According to r²SCAN, ScIrH3 [Cmcm] has an atomic volume of 8.8 Å³ per atom.
At the r²SCAN+rVV10 level, orthorhombic Na2WSe4 [Pnma, orthorhombic] shows an atomic volume of 28.8 Å³ per atom.
At the PBE level, cubic Ca2Pd [Fm-3m, cubic] shows an atomic volume of 29.6 Å³ per atom.
At the r²SCAN+rVV10 level, rhombohedral Sn2S3 (tin sesquisulfide) [R-3, rhombohedral] shows an atomic volume of 25.0 Å³ per atom. In the lab, Sn2S3 (Pnma) shows a volume of 23.28 Å³/atom (diffraction).
At the r²SCAN+rVV10 level, KTlC4 [Immm] shows an atomic volume of 19.7 Å³ per atom.
At the r²SCAN+rVV10 level, quartz-type gallium arsenate shows an atomic volume of 13.3 Å³ per atom. Experimentally, GaAsO4 (P3121) has a volume of 13.63 Å³/atom (293 K, diffraction).
According to PBEsol, monoclinic La6RuPt [P21/m, monoclinic] has an atomic volume of 29.6 Å³ per atom.
According to r²SCAN+D4, monoclinic TaIBr2F6 [C2, monoclinic] has an atomic volume of 23.7 Å³ per atom.
According to r²SCAN, tetragonal NaLaCo4B4 [P4/mmm, tetragonal] has an atomic volume of 12.9 Å³ per atom.
According to r²SCAN+D4, monoclinic SbSI (antimony sulfoiodide) [C2/m, monoclinic] has an atomic volume of 31.0 Å³ per atom. As measured, SbSI (Pnma) has a volume of 29.49 Å³/atom (diffraction).
According to r²SCAN, spinel magnesium indium oxide has an atomic volume of 12.8 Å³ per atom.
According to r²SCAN+D3, tetragonal BaGa2Cl4 [P4/mmm, tetragonal] has an atomic volume of 32.1 Å³ per atom.
At the r²SCAN level, tetragonal BaHfN2 [P4/nmm, tetragonal] shows an atomic volume of 17.9 Å³ per atom.
At the r²SCAN level, cubic HfIrSn [F-43m, cubic] shows an atomic volume of 21.1 Å³ per atom.
According to r²SCAN, monoclinic Li3Cu2SbO6 [C2/c, monoclinic] has an atomic volume of 9.6 Å³ per atom.
At the r²SCAN+rVV10 level, Hg4TaCl6 [Ama2] shows an atomic volume of 26.3 Å³ per atom.
At the r²SCAN level, cubic U3Fe3Sb4 [I-43d, cubic] shows an atomic volume of 21.6 Å³ per atom.
According to r²SCAN, Hf2ON2 [Ibca] has an atomic volume of 12.7 Å³ per atom.
According to r²SCAN+rVV10, tetragonal EuTe2 (europium ditelluride) [P4/nmm, tetragonal] has an atomic volume of 30.9 Å³ per atom.
At the r²SCAN level, cubic SrHg [Pm-3m, cubic] shows an atomic volume of 31.2 Å³ per atom. When it is measured, the volume is 30.93 Å³/atom (diffraction).
At the r²SCAN level, BaMgHg [P63/mmc] shows an atomic volume of 34.1 Å³ per atom.
At the r²SCAN level, tetragonal Sr(PF6)F [P4/nmm, tetragonal] shows an atomic volume of 13.2 Å³ per atom.
At the r²SCAN+rVV10 level, Tl2Hg3SeS3 [Cc] (no spin) shows an atomic volume of 26.1 Å³ per atom.
At the r²SCAN+rVV10 level, orthorhombic LaLuSe3 [Cmcm, orthorhombic] shows an atomic volume of 26.4 Å³ per atom.
At the r²SCAN level, Ru3Rh3Ge8 [I-4] shows an atomic volume of 15.8 Å³ per atom.
At the r²SCAN+rVV10 level, cubic Na2TiTeO6 [Fm-3m, cubic] shows an atomic volume of 11.2 Å³ per atom.
According to r²SCAN, tetragonal Bi2WSiO8 [I-4, tetragonal] has an atomic volume of 12.6 Å³ per atom.
At the r²SCAN level, orthorhombic Cs2LiVS4 [Fddd, orthorhombic] shows an atomic volume of 31.2 Å³ per atom. Experiment gives Cs2LiVS4 (Fddd) a volume of 29.98 Å³/atom (diffraction).
According to r²SCAN, monoclinic K2Tl2SiTe4 [C2/c, monoclinic] has an atomic volume of 40.3 Å³ per atom.
At the r²SCAN level, hexagonal Rb6CdO4 [P63mc, hexagonal] shows an atomic volume of 22.5 Å³ per atom.
According to r²SCAN+rVV10, monoclinic RbKLuF5 [C2/m, monoclinic] has an atomic volume of 17.1 Å³ per atom.
At the r²SCAN+rVV10 level, tetragonal Li2CuAl [P4/nmm, tetragonal] shows an atomic volume of 14.3 Å³ per atom.